monoclinic barium indate (C2/m, no. 12) was studied in SevenNet-l3i5 (machine-learned potential), where its lowest zone-centre optic mode frequency (negative when imaginary) equals 77.32 1/cm.

β-tellurium trioxide (+1.6% biaxial strain in the (10-10) plane, other dimensions held) was studied in PBEsol, where its lowest zone-centre optic mode frequency (negative when imaginary) equals 189.6 1/cm.

monoclinic Ag₄ZrTe₃S (Cm, no. 8) was studied in HSE06, where its lowest zone-centre optic mode frequency (negative when imaginary) equals 33.62 1/cm.

Within r²SCAN, tetragonal intermetallic Sr₂BaIn (P4mm, no. 99) is found to have a lowest zone-centre optic mode frequency (negative when imaginary) of 49.95 1/cm.

rhombohedral HgPb₃Se₃Te (R3m, no. 160) (at 2 GPa) was studied in r²SCAN, where its lowest zone-centre optic mode frequency (negative when imaginary) equals 25.05 1/cm.

Within r2SCAN+rVV10, GeClBr (C2/m) (at 1 GPa) is found to have a lowest zone-centre optic mode frequency (negative when imaginary) of 50.73 1/cm.

Experimentally, HfTiO4 (orthorhombic, Pbcn) has a refractive index of 2.2 (film, at 550 nm, annealed, XPS Hf:Ti 0.38:0.62). Within PBEsol, tetragonal hafnium titanate (I4₁md, no. 109) is found to have a lowest zone-centre optic mode frequency (negative when imaginary) of 63.79 1/cm, an average ε_∞ of 6.193, a long-wavelength index of refraction (isotropic average) of 2.489 and a birefringence n_∥ − n_⊥ relative to the optic axis of 0.172.

β-SrBr2 (Fm-3m) was studied in rVV10, where its lowest zone-centre optic mode frequency (negative when imaginary) equals 108.9 1/cm.

Within r2SCAN+rVV10, rhombohedral graphite (carbon) (R3̄m, no. 166) (at 4 GPa) is found to have a lowest zone-centre optic mode frequency (negative when imaginary) of 871.5 1/cm.

Within HSE06, orthorhombic intermetallic TaRh (Pmma, no. 51) (on the lattice of MoRh) (remark: doubtful: differences from other cells or methods may come from unequal k-meshes, smearings or other settings) is found to have a lowest zone-centre optic mode frequency (negative when imaginary) of 15.24 1/cm.

hexagonal mercury(II) oxide (+0.8% uniaxial strain along [0001]) was studied in HSE06+D3, where its lowest zone-centre optic mode frequency (negative when imaginary) equals 34.39 1/cm.

rhombohedral rubidium chromium fluoride RbCrF₆ (R3̄, no. 148) (-2.4% biaxial strain in the (0001) plane) was studied in MACE-MPA-0 (machine-learned potential), where its lowest zone-centre optic mode frequency (negative when imaginary) equals 10.17 1/cm.

Within SevenNet-0 (machine-learned potential), monoclinic intermetallic Co₂Fe (C2/c, no. 15) (-1.2% uniaxial strain along [010]) is found to have a lowest zone-centre optic mode frequency (negative when imaginary) of 108.4 1/cm.

cubic Rb₄ClBr₃ (Pm3̄m, no. 221) (-2.4% uniaxial strain along [110]) was studied in PET-MAD-S 1.6+D3(BJ) (machine-learned potential), where its lowest zone-centre optic mode frequency (negative when imaginary) equals 30.65 1/cm.

α-quartz germania (P3₁21, no. 152) was studied in r²SCAN, where its lowest zone-centre optic mode frequency (negative when imaginary) equals 121.1 1/cm.

Within PET-OMAD-S (machine-learned potential), orthorhombic intermetallic Ir₃Cu (Pmmm, no. 47) is found to have a lowest zone-centre optic mode frequency (negative when imaginary) of 112.0 1/cm.

tetragonal intermetallic AuMg₄ (I4/mmm, no. 139) was studied in PET-MAD-S 1.6 (machine-learned potential) (remark: doubtful: it relaxed to a cell whose proportions differ from the given one's by over 8%), where its lowest zone-centre optic mode frequency (negative when imaginary) equals 85.18 1/cm.

Within PBEsol, cubic intermetallic NbNiSn (F4̄3m, no. 216) (at 1.5 GPa) is found to have a lowest zone-centre optic mode frequency (negative when imaginary) of 198.4 1/cm.

Within HSE06, BaLa2Zn2 (Cmmm) is found to have a lowest zone-centre optic mode frequency (negative when imaginary) of 16.38 1/cm.

CdZn2O3 (P3m1) was studied in PBEsol, where its lowest zone-centre optic mode frequency (negative when imaginary) equals 29.03 1/cm, its lattice thermal conductivity at 300 K, averaged over x, y and z equals 9.231 W/m·K, its κ_ph(300 K) perpendicular to the c axis equals 11.88 W/m·K and its direction-averaged lattice contribution to the thermal conductivity at 300 K with every element isotopically pure equals 9.694 W/m·K.

tetragonal barium calcium scandium antimonide Ba₂CaScSb₂ (P4̄m2, no. 115) was studied in r²SCAN, where its lowest zone-centre optic mode frequency (negative when imaginary) equals 46.30 1/cm.

Ag2ZnPbS4 (I-4) (-1% biaxial strain in the (001) plane) was studied in PBEsol, where its lowest zone-centre optic mode frequency (negative when imaginary) equals 33.86 1/cm.

tetragonal germanium carbide (P4₂/mnm, no. 136) (on the lattice of SiC) was studied in r²SCAN, where its lowest zone-centre optic mode frequency (negative when imaginary) equals -51.72 1/cm.

When Al0.8In0.2N (alloy, P63mc) is measured, the electronic permittivity is 4.8 (film, along c, 300 K, spectroscopic ellipsometry). Within PBEsol, rhombohedral indium aluminum nitride InAl₄N₅ (R3m, no. 160) is found to have a lowest zone-centre optic mode frequency (negative when imaginary) of 79.20 1/cm, an average ε_∞ of 5.286, a lattice thermal conductivity at 300 K, averaged over x, y and z of 82.78 W/m·K, a κ_ph(300 K) perpendicular to the c axis of 112.4 W/m·K, a direction-averaged lattice contribution to the thermal conductivity at 300 K with every element isotopically pure of 83.09 W/m·K and a long-wavelength index of refraction (isotropic average) of 2.299.